Calculated properties

Formula; Symmetry; System; Method; Remark; Result; experimental value
GeSiC2; P-6m2; at 1.5 GPa; mTASK; -; calculated band gap 2.33 eV; -
SrZnO2; R-3m; +1% biaxial strain in the (10-10) plane; TASK; -; calculated band gap 3.78 eV; SrZnO2 (Pnma): band gap 3.95 eV (nanostructure, optical absorption edge)
Ba2ZrSnO6; Fm-3m; -; DFT (LDA); -; calculated band gap 4.11 eV; BaZr0.5Sn0.5O3 (alloy, Pm-3m): band gap 4.2 eV (UV-vis diffuse reflectance at room temperature)
rhombohedral Ca4MgSe5; R-3m; -; DD-RSH-CAM+SOC; -; calculated smallest direct gap 4.141 eV; -
monoclinic ordered SrNiRuSi1.5Ge0.5; C2; under biaxial strain of -1.5% in the (001) plane; r²SCAN+rVV10; -; "density of states within about 0.2 eV of the Fermi level 0.349 states/eV per atom; energy relative to the unstrained cell 5.188 meV/atom; mean in-plane stress, positive in tension -3.304 GPa"; -
monoclinic K2CaZnSTe2; Cm; -; DFT (LDA); -; formation energy -1.17 eV per atom; -
Pb2S3; R-3m; -; r²SCAN+rVV10+SOC; -; density of states within about 0.2 eV of the Fermi level 0.451 states/eV per atom; -
tetragonal Ta2Se; P4/nmm; under uniaxial strain of -2.4% in the [110] direction, other dimensions fixed; rVV10; -; "density of states within about 0.2 eV of the Fermi level 0.711 states/eV per atom; energy relative to the unstrained cell 9.647 meV/atom; uniaxial stress, positive in tension -6.643 GPa"; -
cubic Ti3AlC; Pm-3m; under biaxial strain of -1.2% in the (001) plane; WC; -; lowest optical phonon at the zone centre (negative if imaginary) 227.1 cm⁻¹; -
tetragonal Hf2TaAl; P4/mmm; -; DFT-PBEsol; without LO-TO splitting; highest zone-center phonon frequency 293 cm⁻¹; -
KRbHgTe; F-43m; -; WC; -; lowest optical phonon at the zone centre (negative if imaginary) 35.76 cm⁻¹; -
hexagonal PdMg5; P-62m; -; DFT-PBEsol; -; resistivity at 300 K 6.3 μΩ cm; -
hexagonal LuTlSSe; P-6m2; -; optB88-vdW; doubtful: the cell isn't fully relaxed; formation energy -1.56 eV per atom; -
SiSn; P63mc; -1% biaxial strain in the (0001) plane; r²SCAN+D3(BJ)+SOC; -; "energy relative to the unstrained cell 2.678 meV/atom; mean in-plane stress, positive in tension -1.625 GPa"; -
tetragonal BSb; P4_2/mnm; -; DFT (LDA); -; volume 18.2 Å³ per atom; -
rhombohedral Hf2TaCN; R3m; -; DFT (r2SCAN); -; "density 13.78 g/cm³; mean distance to the nearest neighbour 2.248 Å; lattice constant a 3.195 Å; lattice constant c 23.07 Å; mean distance from the Ta site to its 3 nearest neighbours 2.216 Å"; -